PBE predicts that β-Ga2O3 in C2/m (-1% uniaxial strain along [010]) has a maximum first-shell O–neighbour separation r_max of 2.098 angstrom and a mean transverse normal strain of 0.277 %. PBE+D3(BJ) gives PtSSe in P3m1 (P3m1 order with 12% unlike pairs) a cell volume per atom of 19.8 Å^3/atom. HSE06 gives PbCdTe₂ in P3m1, no. 156 a theoretical direct band gap of 1.940 eV. PBEsol gives zinc-blende GaP in F-43m (remark: without LO-TO splitting) a highest optical phonon frequency at Γ of 356 cm⁻¹. In the lab, GaP (F-43m) shows a highest zone-centre phonon of 367 cm⁻¹ (zinc blende, Raman spectroscopy). PBEsol predicts that LaLuF₆ in P2/m, no. 10 (lattice parameters set to YLuF₆ values) has a lowest optical phonon frequency at Γ (imaginary shown as negative) of -147.9 cm⁻¹. PET-OMat-S (machine-learned potential) predicts that PdNi₂ in P-3m1, no. 164 has a cell volume per atom of 12.5 Å^3/atom. PBEsol predicts that Cu₂ScGaO₄ in P-3m1, no. 164 has a formation energy of -1.90 eV/atom. PBEsol predicts that Ga₆AlAs₆Sb in Cm, no. 8 (under an applied pressure of 2 GPa) has a maximum first-shell Al–neighbour separation r_max of 2.583 angstrom and a (V − V0)/V0 of -2.723 %. PET-MAD-S 1.6 (machine-learned potential) gives zinc tin nitride (ZnSnN₂) in P-6m2, no. 187 ([1-100] axis strained uniaxially by +1%) a cell volume per atom of 12.8 Å^3/atom. r2SCAN predicts that Ti3MoSi3Ge in Pm has a density of electronic states g(E) within roughly 0.2 eV on either side of the Fermi level of 0.496 states/eV per atom. PBE+D3(BJ) predicts that Hg₂OI in C2/c, no. 15 has a cell volume per atom of 25.8 Å^3/atom. Measurements on it find a volume of 25.21 Å³/atom (diffraction). MACE-MPA-0+D3(BJ) (machine-learned potential) predicts that AlSi₂NbO₈ in I-4m2, no. 119 has a compression modulus of 243 GPa. r2SCAN predicts that a 2D slab of GeBi₂Te₄ (under an in-plane biaxial strain of +1%) has an electron affinity χ of 4.31 eV. MACE-MPA-0 (machine-learned potential) gives KScNb2O6 in I-42m a formation energy of -2.64 eV/atom. LDA predicts that HfNb₂C₃ in C2/m, no. 12 has a theoretical bandgap of 0.00 eV. PBE+U gives Fe₄MnO₈ in C2/m, no. 12 a formation energy of -1.51 eV/atom.